Computed values

formula; symmetry; case; functional; remark; result; lab value
Au3Cu3Sn2; No. 38; zinc dopant on a gold site (site 2 of 2), 8.33% Zn; DFT-PBEsol; -; electronic density of states near the Fermi level (within about 0.4 eV) 0.288 states/eV per atom; -
ZrHf2N4; No. 160; -; DFT-PBEsol; -; "lattice parameter a 6.378 angstrom; c 15.68 angstrom"; -
GaLuO3; R3c; -; DFT-PBEsol; -; "mass per unit volume 8.759 g/cm³; average nearest-neighbor distance 1.982 angstrom; lattice parameter a 5.307 angstrom; c 13.65 angstrom"; GaLuO3 (phase not stated): density 8.8 g/cm³
theta-Al2O3(100); No. 12; 11.6 Å film; DFT-PBEsol; -; valence band maximum below the vacuum level 6.99 eV; -
rhombohedral LaOF(11-20); -; 8.0 Å film; DFT-PBEsol; -; valence band maximum below the vacuum level 4.81 eV; -
Na4H3F; No. 221; -; rev-vdW-DF2; -; me* 0.45 m_0; -
MgAl; No. 166; -; PET-MAD-S 1.6 (machine-learned potential); -; "elastic stiffness coefficient c44 31.61 GPa; Poisson's ratio νH in the Hill approximation 0.260; longitudinal sound velocity vl (polycrystalline) 6.467 km/s; S-wave velocity of the polycrystalline material 3.683 km/s; Debye temperature from elastic constants 458.3 K"; -
B27 TiSi(010); -; 5.4 Å film; DFT (LDA); -; electronic density of states near the Fermi level (within about 0.2 eV) 0.618 states/eV per atom; -
InGaAlAs3; P3m1; -; HSE06@PBE; -; calculated smallest direct gap 1.079 eV; -
wurtzite MgTe; P63mc; -; DFT-PBE; -; atomic volume 35.1 Å³ per atom; volume 32.42 Å³/atom (diffraction)
TlGaTe2; No. 140; -; MACE-MPA-0 (machine-learned potential); -; formation energy from the elements -0.40 eV atom⁻¹; -
HgZnS2(11-20); No. 156; 5.9 Å film; DFT-PBE; doubtful: it includes the strain energy of another functional's geometry; surface energy σ 0.27 J/m²; -